1. SrTiO2 (R3m): DFT (PBEsol) net magnetic moment μ 0.25 μB/atom
2. ReNa2Cl6 (R-3, #148): HSE06@PBE (remark: not the ground state) net magnetic moment μ 0.33 μB/atom
3. filled skutterudite NdFe4As12: DFT (PBE) lattice parameter a 8.353 Å [observed: a = 8.309 Å (X-ray diffraction)]
4. α-Si3N4 (P31c, #159), ε_[1-100] = +0.5%, uniaxial: DFT (PBEsol) lattice parameter a 7.799 Å, c lattice constant 5.629 Å, ρ 3.152 g/cc, average nearest-neighbor distance ⟨d_NN⟩ 1.733 Å, smallest first-neighbour distance of nitrogen 1.726 Å, longest N bond length in the first coordination shell 1.755 Å [observed: unstrained Si3N4 (α, P31c): a = 7.759, c = 5.613 Å, density 3184 kg/m³]
5. ordered Zr0.25Ti0.75O2 (Immm, #71), +2% (001) biaxial strain: HSE06 hybrid DFT calculated VBM–CBM gap 3.30 eV
6. ordered Mg0.25Zn0.75O (P3m1, #156), -0.5% (10-10) biaxial strain: DFT (PBEsol) atomic volume 11.8 Å3/atom
7. AlInGa2O6 (P-3m1, #164), +1.5% biaxial strain in (10-10), no Poisson relaxation: r2SCAN meta-GGA (remark: doubtful: it includes the strain energy of another functional's geometry) total energy per atom referenced to zero strain 14.02 meV atom⁻¹
8. cubic PbTiO3 (Pm-3m, #221), relaxed from Pmmm: DFT (PBEsol) formation energy from the elements -2.40 eV atom⁻¹ [observed: PbTiO3 (P4mm): formation enthalpy -1191 kJ/mol (single crystal, 298 K, Knudsen effusion mass spectrometry with DSC heat capacities)]
9. monoclinic ZrO2 (P21/c, #14): DFT (PBE) (remark: doubtful) hole effective mass m_h* harmonically averaged over directions 2.570 m0
10. InBAsSb (R3m, #160): DFT-LDA C33 179.2 GPa, C44 37.00 GPa, ν (Hill average) 0.250, empirically predicted hardness H_V 6.656 GPa, speed of sound (longitudinal, polycrystalline) 4.697 km/s, polycrystalline shear wave velocity 2.713 km/s
11. MoReS4 (P-6m2): DFT-LDA density of states within about 0.2 eV of the Fermi energy 0.521 states/eV per atom
12. RuNbO4 (Cmmm, #65): DFT (PBEsol) ρ 6.469 g/cc, average nearest-neighbor distance ⟨d_NN⟩ 1.997 Å, lattice parameter a 6.495 Å, b lattice parameter 6.596 Å, c lattice constant 3.092 Å, mean Ru-site bond distance (CN = 6) 1.996 Å
13. BaSrHfTiO6 (Pmmm, #47), ε_[001] = +1.5%, uniaxial: MACE-MPA-0 (machine-learned potential) atomic volume 13.7 Å3/atom
14. alpha-Al2O3, -2.4% (0001) biaxial strain: DFT (PBE) lattice parameter a 4.693 Å, c lattice constant 13.27 Å, ρ 4.014 g/cc, average nearest-neighbor distance ⟨d_NN⟩ 1.847 Å, smallest first-neighbour distance of oxygen 1.847 Å, longest O bond length in the first coordination shell 1.969 Å [observed: unstrained Al2O3 (hexagonal, R-3c): a = 4.76, c = 12.991 Å (single crystal); unstrained Al2O3 (hexagonal-rhombohedral, R-3c): density 3.99 g/cm³ (ceramic)]
15. Hf3W3Ti2C4 (P3m1, #156): DFT (PBEsol) density of states within about 0.4 eV of the Fermi energy 0.729 states/eV per atom
16. Mg2CdAsCl3 (P4/mmm, #123): DFT (PBE) C44 25.60 GPa
17. CoPd (R-3m): DFT (PBEsol) net magnetic moment μ 1.07 μB/atom [observed: CoPd (Fm-3m): saturation moment per atom 1.16 μB (extrapolated to 0 K and infinite field, magnetic induction)]
18. CdZnGa4O8 (F-43m, #216), constrained to the CdZnIn4O8 lattice: DFT (PBEsol) bulk modulus B_0 62 GPa
19. rutile HfO2: MACE-MPA-0 (machine-learned potential) (remark: without LO-TO splitting) highest optical phonon frequency at Γ 749 cm⁻¹ [observed: HfO2 (P21/c): highest zone-centre phonon 773 cm⁻¹ (Raman scattering)]
20. In3Ga5Se8, sheet, -2% biaxial strain in its plane: HSE06@PBE (remark: doubtful) ionisation energy 6.23 eV
21. TaNbSb2O10 (Pm), +0.75% biaxial strain in the (100) plane: DFT (PBEsol) hole effective mass m_h* harmonically averaged over directions 1.978 m0, total energy per atom referenced to zero strain 1.721 meV atom⁻¹, average in-plane stress (tensile positive) 2.964 GPa
22. PbSnSSe (Pmm2, #25), sheared by +1.5% between the [010] and [100] axes: DFT (PBEsol) total energy per atom referenced to zero strain 0.292 meV atom⁻¹, shear stress σ_s 0.247 GPa
23. MnTe (P63/mmc, #194), uniaxially strained by +2% along [11-20], zero transverse strain: HSEsol (remark: not the ground state) maximum local spin moment 4.282 μ_B [observed: MnTe (P63/mmc): ordered moment 4.62 μB (for Mn, at 2 K, by neutron diffraction, on a single crystal)]
24. In2AlPSb2 (I-4m2, #119): r2SCAN meta-GGA hole effective mass m_h* harmonically averaged over directions 0.129 m0
25. hcp Al: DFT (PBEsol) ρ 2.748 g/cc, average nearest-neighbor distance ⟨d_NN⟩ 2.825 Å, lattice parameter a 2.825 Å, c lattice constant 4.721 Å, mean Al-site bond distance (CN = 12) 2.847 Å [observed: Al (Fm-3m): density 2.7 g/cm³ (cast)]
26. In7P6As (Cm): DFT (PBEsol) speed of sound (longitudinal, polycrystalline) 4.673 km/s, polycrystalline shear wave velocity 2.533 km/s, Debye characteristic temperature from elastic data 284.9 K
27. marcasite-type RuAs2 (Pnnm, #58): MACE-MPA-0 (machine-learned potential) (remark: without LO-TO splitting) highest optical phonon frequency at Γ 262 cm⁻¹
28. GaAl3O6 (Cm), +0.8% uniaxial strain along [001]: PW91 electron band mass 0.34 m0
29. Hf3SnO8 (P-4m2, #115), under 12 GPa: DFT (PBE) lattice parameter a 3.538 Å, c lattice constant 10.30 Å, ρ 10.07 g/cc, average nearest-neighbor distance ⟨d_NN⟩ 2.045 Å
30. Ba2TiRuO6 (P4/mmm, #123), +1.5% biaxial strain in (100), no Poisson relaxation: DFT (PBE) density of states within about 0.2 eV of the Fermi energy 0.392 states/eV per atom, spin polarization near E_F 18.86 %, total energy per atom referenced to zero strain 6.062 meV atom⁻¹, average in-plane stress (tensile positive) 5.070 GPa
31. Hf2ZrGeO8 (Pmm2, #25): DFT (PBE) ρ 8.022 g/cc, average nearest-neighbor distance ⟨d_NN⟩ 2.020 Å, lattice parameter a 3.532 Å, b lattice parameter 3.560 Å, c lattice constant 10.68 Å, mean Ge-site bond distance (CN = 4) 1.981 Å
32. Sc2Te3, two-dimensional (2D) nanosheet, ε = +2% along the shortest lattice translation, zero transverse strain: DFT (PBE) (remark: without LO-TO splitting) highest optical phonon frequency at Γ 238 cm⁻¹